Computed values

Crystal  Space group  Case  Method  Remark  Result  experiment
HgSe  P63mc  on the lattice of HgS  r2SCAN  -  mean distance to the nearest neighbour 2.571 Å; mean distance from the Se site to its 4 nearest neighbours 2.572 Å  -
Ta3Au2  I4/mmm  -  PBEsol  -  energy of formation -0.2 eV/atom  -
Ni7AuAl4  Pm  -  MACE-MPA-0 (machine-learned potential)  -  bulk modulus 166 GPa  -
WAg5Zn4  P4/mmm  -  r2SCAN  -  volume 16 Å³/atom  -
CoNiCu3  Imm2  +1.8% shear strain between [001] and [010]  r2SCAN  -  density of states within about 0.2 eV of the Fermi level 0.522 states/eV per atom; spin polarisation near the Fermi level -31.99 %; largest spin moment on one atom 1.963 μB; energy relative to the unstrained cell 1.192 meV/atom; shear stress 1.869 GPa  -
WAg  Pm-3m  at 12 GPa  r2SCAN+SOC  -  density of states within about 0.2 eV of the Fermi level 1.118 states/eV per atom; mean Fermi velocity 3.820 10⁵ m/s  -
Zr2OsSi2  C2/m  -  r2SCAN  -  volume 17 Å³/atom  -
MnN2Se2  P-3m1  -1.5% biaxial strain in the (0001) plane  rev-vdW-DF2  -  volume 20 Å³/atom  -
CaPuO4  R-3m  -  PBEsol+U  -  largest spin moment on one atom 2.568 μB  -
rhombohedral Bi2Se3  -  +3% uniaxial strain along [1-100]  HSE06+D3  -  volume 29 Å³/atom  unstrained Bi2Se3 (R-3m): volume 28.38 Å³/atom (diffraction)
AuAg2InSn4  P-3m1  -  PBEsol  -  density of states within about 0.2 eV of the Fermi level 0.459 states/eV per atom  -
Mo5Ag3  C2/m  -  PET-OMat-S (machine-learned potential)  -  bulk modulus 177 GPa  -
Cd7BeS6Se2  P3m1  +1% biaxial strain in the (11-20) plane  HSE06  -  lattice constant a 4.140 Å; lattice constant c 27.41 Å; density 4.729 g/cm³; mean distance to the nearest neighbour 2.491 Å; shortest distance from Cd to its first shell of neighbours 2.541 Å; longest distance from Cd to its first shell of neighbours 2.661 Å  -
ordered Zr0.2Ti0.8Te2  P-3m1  -  rVV10  -  energy of formation -0.7 eV/atom  -
C26H26Br2N2Se3  P-1  -  HSE06+D3(BJ)  doubtful: the cell isn't fully relaxed  mean electron mass 1.70 m_e  -
YGaI2Cl2  P-1  +2% biaxial strain in the (001) plane  HSE06  doubtful  mean electron mass 1.28 m_e  -
CaWO4  I41/a  -  AM05  -  mean electron mass 3.21 m_e  -
urea phase IV (CH4N2O)  -  at 0.5 GPa  LDA  -  volume 7 Å³/atom  -
CoAu3C6N6  P-31m  -  RS-DDH  -  calculated smallest direct gap 5.111 eV  -
Hf4CAs  I41md  -  PBEsol  -  volume 19 Å³/atom  -
Hf2Mn3Co  R-3m  -  LDA  doubtful  volume 13 Å³/atom  -
C28H14O6  P21/c  -  rVV10  -  mean electron mass 2.45 m_e  -
V3Zn  Pm-3m  no spin  LDA  doubtful: it includes the strain energy of another functional's geometry  energy relative to the ferromagnetic start -0.35 meV per V atom  -
Ta2WMo6  C2/m  -  EAM (force field)  without LO-TO splitting  top optical phonon 255 cm-1  -
Mg2LuSbO6  R3  -  BEEF-vdW  -  volume 12 Å³/atom  -
TiMnPtTl  F-43m  -  PBEsol  doubtful  energy of formation -0.1 eV/atom  -
Lu2Fe2O3Se2  I4/mmm  on the lattice of Pr2Fe2O3Se2  r2SCAN  -  net moment 0.9 μB/atom  -
RbReF6  R-3m  -  PBEsol  -  energy of formation -2.4 eV/atom  -
ordered In0.5Ga0.5As  P3m1  -  MACE-MPA-0 (machine-learned potential)  -  lowest optical phonon at the zone centre (negative if imaginary) 51.20 cm⁻¹  -
NaFeAlH6  P312  +0.75% biaxial strain in the (0001) plane  r2SCAN  -  volume 9 Å³/atom  -
OsAlO4  P21/c  -  r2SCAN  -  volume 10 Å³/atom  -
SrCuF6  R-3m  -  HSE06  -  net moment 0.1 μB/atom  -